First-principles data

Within r2SCAN, AsHgInSe (space group R3m) is found to have a lattice constant a of 4.339 Å, a lattice constant c of 21.39 Å, a density of 6.703 g/cm³ and a mean distance to the nearest neighbour of 2.608 Å.

Within r2SCAN, In₂Ru (space group P4/mmm) is found to have a density of states within about 0.4 eV of the Fermi level of 0.454 states/eV per atom.

Within r2SCAN, Ni3S (space group C2/m) (at 5 GPa) is found to have a density of states within about 0.2 eV of the Fermi level of 0.892 states/eV per atom.

Within PET-OMat-S (machine-learned potential), Mn₄Mo₅V (space group P4/mmm) is found to have an elastic constant C44 of 67.44 GPa, a Poisson's ratio (Hill average) of 0.349, a longitudinal speed of sound in a polycrystal of 5.551 km/s, a transverse speed of sound in a polycrystal of 2.674 km/s and an elastic Debye temperature of 375.1 K.

Within rev-vdW-DF2, MnSe2 (space group P-3m1) (spins 120° spiral) is found to have a largest spin moment on one atom of 2.717 μB and a density of states within about 0.4 eV of the Fermi level of 0.643 states/eV per atom. When MnSe2 (cubic, Pa-3) is measured, the ordered moment is 5 μB (for Mn, 4.2 K).

Within HSE06, ordered Mg₀.₂₅Cd₀.₅Hg₀.₂₅S₀.₂₅Te₀.₇₅ (space group Pm) is found to have a calculated band gap of 0.8 eV.

Cr7Ge (space group Pm-3) (+2% biaxial strain in the (111) plane) was studied in PET-OMat-S (machine-learned potential), where its volume equals 12 Å³/atom.

Within PBEsol, Ga₂Mg₃O₆ (space group R3m) is found to have a lowest optical phonon at the zone centre (negative if imaginary) of 62.12 cm⁻¹, a mean electronic relative permittivity of 3.653, a long-wavelength refractive index (mean over directions) of 1.911 and a birefringence (extraordinary less ordinary index) of -0.061.

Within GW (G₀W₀@PBEsol), GaHg₂RbTe₄ (space group I222) (on the lattice of RbHg2InTe4) is found to have a calculated band gap of 2.0 eV.

Ta4MoTe10 (space group R3m) was studied in SG4 (remark: doubtful: it includes the strain energy of another functional's geometry), where its energy of formation equals -0.3 eV/atom.

Mg4IrPtAl2 (space group P-6m2) (-2% biaxial strain in the (0001) plane) was studied in PBEsol, where its volume equals 17 Å³/atom.

MgO₆Sc₂Sn (space group P6̄m2) was studied in SevenNet-0 (machine-learned potential), where its volume equals 12 Å³/atom.

ordered Cd₀.₈Hg₀.₂Se (space group I4/mmm) was studied in GAM, where its volume equals 26 Å³/atom.

Within r2SCAN, CuMn2Se4 (space group C2/m) is found to have a mean distance from the Mn site to its 6 nearest neighbours of 2.568 Å.

Within HSE06, Au₄Si (space group I4̄2m) is found to have a density of states within about 0.2 eV of the Fermi level of 0.083 states/eV per atom.

FeIr₄La₂Si₃ (space group P4̄m2) was studied in r2SCAN (remark: not the ground state), where its elastic constant C13 equals 129.4 GPa, its elastic constant C33 equals 246.9 GPa, its elastic constant C44 equals 75.21 GPa, its largest spin moment on one atom equals 2.960 μB, its Poisson's ratio (Hill average) equals 0.321 and its longitudinal speed of sound in a polycrystal equals 4.873 km/s.

Within PBEsol, Hg₃PbTe₄ (space group I4̄2m) (remark: without LO-TO splitting) is found to have a top optical phonon of 129 cm-1.

AuCu₅P (space group P4/mmm) was studied in LDA, where its calculated band gap equals 0.0 eV.

Ag₂F₁₄Hf₂Zn (space group C2/m) was studied in r2SCAN, where its mean electron mass equals 1.68 m_e.

iron disilicide (space group Cmce) (-1% biaxial strain in the (010) plane) was studied in mTASK (remark: doubtful), where its mean electron mass equals 4.50 m_e.

Within MS2, CaNaP (space group F4̄3m) is found to have a median energy of the optical transitions of 4.606 eV.

HoIO₄Sb₂ (space group P4/mmm) was studied in MACE-MPA-0 (machine-learned potential), where its shear modulus (Hill average) equals 37.84 GPa, its Young's modulus (Hill average) equals 98.89 GPa, its elastic constant C11 equals 178.2 GPa, its elastic constant C12 equals 95.50 GPa, its elastic constant C13 equals 50.71 GPa and its elastic constant C33 equals 89.19 GPa.

Cu₆MnNi₅ (space group Immm) (at 3 GPa) was studied in SOGGA11, where its density of states within about 0.4 eV of the Fermi level equals 1.067 states/eV per atom, its spin polarisation near the Fermi level equals -11.34 % and its largest spin moment on one atom equals 3.282 μB.

Fe₂Ni₂PdPt₂ (space group C2/m) (+0.5% uniaxial strain along [001]) was studied in PBEsol, where its longest distance from Pd to its first shell of neighbours equals 2.677 Å and its mean transverse strain equals -0.181 %.

Within PET-MAD-S 1.6 (machine-learned potential), ordered Hg₀.₂₅Zn₀.₇₅S₀.₇₅Te₀.₂₅ (space group R3m) is found to have a lowest optical phonon at the zone centre (negative if imaginary) of 18.47 cm⁻¹.

AsBi₂Hf₆ (space group P6̄2m) (on the lattice of Hf6Sb2As) was studied in PBEsol, where its calculated band gap equals 0.0 eV.

Within PBEsol, MnSb₂Sr (space group P4/nmm) is found to have a largest spin moment on one atom of 3.542 μB. In the lab, MnSb2Sr (orthorhombic Pnma) shows an ordered moment of 3.8 μB (for Mn, neutron diffraction).

Within MACE-MPA-0 (machine-learned potential), FeV₂W (space group Fm3̄m) is found to have a lowest optical phonon at the zone centre (negative if imaginary) of 199.5 cm⁻¹.

MoNi₂Rh (space group P4/mmm) was studied in PBEsol, where its density of states within about 0.2 eV of the Fermi level equals 1.312 states/eV per atom, its mean Fermi velocity equals 2.311 10⁵ m/s, its spin polarisation near the Fermi level equals 7.19 %, its shear modulus (Hill average) equals 95.99 GPa, its Young's modulus (Hill average) equals 257.1 GPa and its elastic constant C11 equals 381.9 GPa.

Mg3Zn5S6Te2 (space group P3m1) was studied in r2SCAN, where its elastic Debye temperature equals 302.4 K.

Ag3PSe4 (space group Pmn21) (-0.8% biaxial strain in the (100) plane) was studied in r2SCAN, where its longest distance from Ag to its first shell of neighbours equals 3.297 Å and its strain normal to the (100) plane equals 0.804 %.

Within PBEsol+D3, C24H22N2O4 (space group P-1) is found to have a mean electron mass of 1.74 m_e.